{"formula": "TaHfC₂", "sg": "#166", "xc": "PBE", "density [g/cm³]": 13.47, "energy above competing phases [meV/atom]": -41, "cohesive energy [eV/atom]": 8.37, "states at Fermi level [per eV per atom]": 0.29, "measured": "Ta0.5Hf0.5C (alloy, rock salt, Fm-3m): density 13.6 g/cm³ (X-ray diffraction)"}
{"formula": "K2CoVF6", "sg": "I4/mmm", "xc": "r2SCAN+rVV10", "theoretical band gap [eV]": 0.15}
{"formula": "TcCs₂Br₄Cl", "sg": "#123", "xc": "r2SCAN+rVV10", "density [g/cm³]": 4.15, "energy above competing phases [meV/atom]": 102, "cohesive energy [eV/atom]": 3.32, "states at Fermi level [per eV per atom]": 0.16}
{"formula": "Pd₃B", "sg": "#62", "case": "(001) surface plane", "xc": "r²SCAN", "surface energy [J/m2]": 1.48}
{"formula": "BaSrS2", "sg": "R-3m", "xc": "r2SCAN+rVV10", "energy of formation [eV/atom]": -2.46}
{"formula": "AgCaBr₃", "sg": "#164", "case": "gap: HSE06", "xc": "the Bethe-Salpeter equation (on r2SCAN's bands)", "binding energy of the lowest singlet exciton by the Bethe-Salpeter equation [eV]": 0.829, "height of the first bright exciton above the lowest singlet [meV]": 0.000, "total oscillator strength of the first bright exciton [per nm³]": 0.34, "best-polarised oscillator strength of the first bright exciton [per nm³]": 0.5, "height of the lowest singlet exciton above the lowest triplet [meV]": 122.5}
{"formula": "GaS (gallium(II) sulfide)", "sg": "#166", "xc": "HSE06", "theoretical least direct gap [eV]": 2.56, "measured": "GaS (3-layer polytype, R-3m): band gap 2.55 eV (film, room-temperature photoluminescence)"}
{"formula": "Ca2FeCrO5", "sg": "Ima2", "xc": "r2SCAN+U", "largest atomic moment [μB]": 3.69, "magnetisation [T]": 0.00, "lead of parallel spins over the best other order [meV per magnetic atom]": -125}
{"formula": "V₂F₇", "sg": "#14", "xc": "r2SCAN+U+rVV10", "energy of formation [eV/atom]": -3.06}
{"formula": "Al₂NiS₄", "sg": "#164", "xc": "r2SCAN+rVV10", "largest atomic moment [μB]": 1.44, "magnetisation [T]": 0.17, "lead of parallel spins over the best other order [meV per magnetic atom]": 0.0}
{"formula": "AuLi₂Cl₃", "sg": "#166", "case": "compare: mixture", "xc": "LDA against the same mixture", "energy in LDA above the mixture of its competing phases [meV per atom]": 48}
{"formula": "HgSe (mercury selenide)", "sg": "#84", "xc": "r2SCAN+rVV10", "theoretical band gap [eV]": 0.00, "measured": "HgSe (F-43m): band gap 0.0 eV (zero-gap material)"}
{"formula": "Al₄GaCoZr", "sg": "#107", "xc": "r²SCAN", "density [g/cm³]": 4.80, "energy above competing phases [meV/atom]": 68, "cohesive energy [eV/atom]": 4.38, "states at Fermi level [per eV per atom]": 0.44}
{"formula": "LuLiRb₂F₆", "sg": "#225", "xc": "r²SCAN", "theoretical band gap [eV]": 7.17}
{"formula": "Ca₂BC₃N₃", "sg": "#44", "xc": "r²SCAN", "density [g/cm³]": 2.15, "cohesive energy [eV/atom]": 5.63}
{"formula": "λ-manganese dioxide", "case": "compare: structure", "xc": "RPBE", "band gap in RPBE [eV]": 0.82, "measured": "MnO2 (β): band gap 0.26 eV (thermal gap from intrinsic conduction, intrinsic conductivity vs temperature)"}
{"formula": "KZn4SbO7", "sg": "P63mc", "xc": "the RPA on the volume (on PBEsol's orbitals)", "volume by the RPA [Å³ per atom]": 12.60, "measured": "volume 12.50 Å³/atom (293 K, diffraction)"}
{"formula": "CuFeO₅P", "sg": "#15", "xc": "r²SCAN", "largest atomic moment [μB]": 3.90, "magnetisation [T]": 0.00, "lead of parallel spins over the best other order [meV per magnetic atom]": -84}
{"formula": "PbPo", "sg": "Fm-3m", "xc": "r2SCAN+rVV10", "net moment [μB/atom]": 0.00}
{"formula": "PbIr₄LaB₄", "sg": "#22", "xc": "r²SCAN", "density [g/cm³]": 12.62, "energy above competing phases [meV/atom]": 54, "cohesive energy [eV/atom]": 6.52, "states at Fermi level [per eV per atom]": 0.30}
{"formula": "PdTlBr₃", "sg": "#55", "xc": "r2SCAN+rVV10", "theoretical least direct gap [eV]": 0.52}
{"formula": "Sn₂GeSbAs", "sg": "#164", "xc": "r²SCAN", "energy of formation [eV/atom]": 0.02}
{"formula": "MnCaGe", "sg": "#38", "xc": "r²SCAN", "volume [Å³/atom]": 21.1, "measured": "MnCaGe (P4/nmm): volume 21.53 Å³/atom (diffraction)"}
{"formula": "Cr₂KH₆", "sg": "#141", "xc": "r²SCAN", "spin polarisation of a current along its best direction [%]": 0.0, "largest altermagnetic splitting [eV]": 0.00, "mean altermagnetic splitting [eV]": 0.000, "lead of the best altermagnetic order over the best other [meV per magnetic atom]": -27.1}
{"formula": "Sn₂Mn₃Sb", "sg": "#63", "xc": "r²SCAN", "largest atomic moment [μB]": 3.67, "magnetisation [T]": 0.94, "size of the spin polarisation at Fermi level [%]": 18, "lead of parallel spins over the best other order [meV per magnetic atom]": 87.3}
{"formula": "Cu₂SrBaAs₂", "sg": "#164", "xc": "r²SCAN", "net moment [μB/atom]": 0.00}
{"formula": "ScCmO₃", "sg": "#62", "xc": "HSE06", "theoretical least direct gap [eV]": 5.80}
{"formula": "half-Heusler IrTiAs", "sg": "#216", "xc": "PBE", "volume [Å³/atom]": 17.5}
{"formula": "Fe₂CoGeO₆", "sg": "#146", "xc": "r2SCAN+U", "largest atomic moment [μB]": 3.94, "magnetisation [T]": 0.35, "lead of parallel spins over the best other order [meV per magnetic atom]": -115}
{"formula": "TeO₂ (tellurium dioxide)", "sg": "#113", "xc": "r2SCAN+D4", "theoretical excess of a free layer's least direct gap over its band gap [eV]": 0.02, "depth of a free layer's highest filled level below the vacuum's [eV]": 6.73, "step in the vacuum level across a free layer [eV]": 0.00, "theoretical excess of a free layer's band gap over the crystal's [eV]": 1.36, "net moment of a free layer [μB per nm²]": 0}
{"formula": "NiFe₇", "sg": "#229", "xc": "r²SCAN", "largest atomic moment [μB]": 2.88, "magnetisation [T]": 2.46, "size of the spin polarisation at Fermi level [%]": 15, "lead of parallel spins over the best other order [meV per magnetic atom]": 195}
{"formula": "Ca5Sn3", "sg": "I4/mcm", "xc": "r²SCAN", "net moment [μB/atom]": 0.00}